{"formula": "tetragonal BaIrO4Pb", "sg": "I4mm", "xc": "GGA-PBE", "remark": "doubtful: it includes the strain energy of another functional's geometry", "formation energy per atom [eV atom⁻¹]": -1.31}
{"formula": "hexagonal BiPb", "sg": "P-6m2", "xc": "GGA-PBE", "average DOS within approximately ±0.2 eV of the Fermi level [states/eV per atom]": 0.599, "average electron speed at the Fermi level [10⁵ m/s]": 10.73}
{"formula": "HfZr2SiS8", "sg": "Pmm2", "xc": "GGA-PBEsol", "density ρ [g/cm³]": 4.763, "average distance from each atom to its closest neighbor [Å]": 2.530, "unit-cell edge length a [Å]": 4.582, "b-axis lattice constant [Å]": 6.148, "c-axis lattice parameter [Å]": 7.988, "average Si-site bond length (8 nearest neighbors) [Å]": 2.584}
{"formula": "orthorhombic Ag2AuPd", "sg": "Pmm2", "case": "ε_biax = -2% in the (001) plane", "xc": "r2SCAN+rVV10", "remark": "doubtful: the k-mesh, or the interpolation on it, may be too coarse", "average DOS within approximately ±0.2 eV of the Fermi level [states/eV per atom]": 0.274, "average electron speed at the Fermi level [10⁵ m/s]": 10.06}
{"formula": "fcc nickel", "measured": "volume 10.94 Å³/atom (293 K, diffraction)", "xc": "LDA", "atomic volume [Å³ per atom]": 10.0}
{"formula": "tetragonal Cd4PbS4Se", "sg": "I-4m2", "case": "ε_biax = +3% in the (100) plane", "xc": "LDA", "average electron effective mass [m₀]": 0.18}
{"formula": "tetragonal Mg2N4SiSn", "sg": "I-4", "xc": "GGA-PBEsol", "computed electronic band gap [eV]": 1.96}
{"formula": "monoclinic Cu2InO4Sc", "sg": "C2/m", "xc": "MACE-MPA-0 (machine-learned potential)", "remark": "without LO-TO splitting", "maximum zone-center phonon frequency (no LO-TO splitting) [cm^-1]": 635}